lanthanum oxytelluride in I4/mmm | r2SCAN0 | formation energy: -3.42 eV/atom
MnNi intermetallic in P4/mmm | BEEF-vdW, with its ensemble's spread | formation energy: -0.13 eV/atom
spinel cobalt chromite in Fd-3m | r2SCANh | formation energy: -2.28 eV/atom [experimental value: formation enthalpy -1430 kJ/mol (298 K, thermochemical tables)]
α-VIr in Cmmm | OFR2 | formation energy: -0.57 eV/atom
chalcopyrite copper aluminum ditelluride | PBE+D3 | formation energy: -0.24 eV/atom
cerussite (lead carbonate) in Pnma | LDA | formation energy: -1.63 eV/atom [experimental value: formation enthalpy -700 kJ/mol, or -1.451 eV/atom (cerussite, 298 K)]
demicheleite-(Br) (bismuth sulfobromide) in Pnma | HSE06+D3 | formation energy: -0.62 eV/atom [experimental value: formation enthalpy -168 kJ/mol (give or take 0.02, at 298 K, from decomposition pressures)]
V2C in Pbcn | SCAN | formation energy: -0.56 eV/atom [experimental value: V2C (phase not stated): formation enthalpy -146 kJ/mol, or -0.504 eV/atom (298 K)]